Computed values

Within WC, YAl2N3 (space group P-3m1, #164) is found to have a V/N of 10.3 Å3/atom.

Within HSEsol, a sheet of ordered Mo0.5W0.5S2 (uniaxial strain of +4.5% in the sheet plane, transverse to the shortest primitive vector) is found to have an electron affinity of 4.34 eV.

Within PET-MAD-S 1.6 (machine-learned potential), Zn2Bi (space group I4_1/amd, #141) (remark: without LO-TO splitting) is found to have a maximum zone-center phonon frequency (no LO-TO splitting) of 178 cm⁻¹.

Within PBEsol, MnAuNiGe (space group F-43m, #216) (remark: without LO-TO splitting) is found to have a maximum zone-center phonon frequency (no LO-TO splitting) of 192 cm⁻¹.

Pd3In2Bi2 (space group C2/m, #12) was studied in SevenNet-0 (machine-learned potential), where its bulk modulus B_0 equals 79 GPa.

YSi2TaO8 (space group I-4) was studied in RPBE (remark: doubtful), where its electron effective mass m* equals 4.20 m₀.

Within PBEsol, Hf2Ag (space group I4/mmm, #139) ((001)-plane biaxial strain: -1.5%) is found to have an a-axis length of 3.130 Å, a unit cell dimension c of 12.06 Å, a theoretical density of 13.06 g/cm^3, a mean nearest-neighbour distance of 2.976 Å, a shortest Ag nearest-neighbour distance of 2.976 Å and a first-shell Ag bond distance (max.) of 3.130 Å.

β-Ge3N4 (space group P6_3/m, #176) (P63 starting geometry) was studied in HSEsol, where its computed lowest direct bandgap equals 3.668 eV and its energy difference ΔE with respect to the P63/m phase equals 0.00 meV/atom.

Within PBE, Li2RhIn (space group F-43m, #216) (at 5 GPa) is found to have a mean density of states in a window of roughly ±0.2 eV centred on E_F of 0.353 states/eV per atom and an average band velocity magnitude at E_F of 7.568 10⁵ m/s.

ordered Ba0.5Ca0.5ZrO3 (space group Cmcm, #63) was studied in r2SCAN (remark: doubtful), where its m_h* (harmonic average over directions) equals 2.354 m₀.

TaN (space group P-62m) (+2% biaxial strain in the (0001) plane) was studied in PBEsol, where its V/N equals 11.5 Å3/atom. As measured, unstrained TaN (P-62m) has a volume of 11.34 Å³/atom (diffraction).

Within RPBE, ordered InAs0.25P0.75 (space group P-43m, #215) is found to have a computed band gap of 0.21 eV.

LaOH (space group Fddd, #70) was studied in optB88-vdW, where its V/N equals 17.6 Å3/atom.

Within LDA, ordered Sn0.5Ge0.5Se (space group Cm, #8) is found to have an enthalpy of formation of -0.33 eV/atom.

Within vdW-DF-C09, SnBr2 (space group Pnma, #62) ((001)-plane biaxial strain: -3.6%) is found to have an electron effective mass m* of 0.66 m₀.

Within PBE0@PBE, YAlN2 (space group P-6m2, #187) is found to have a computed band gap of 2.26 eV.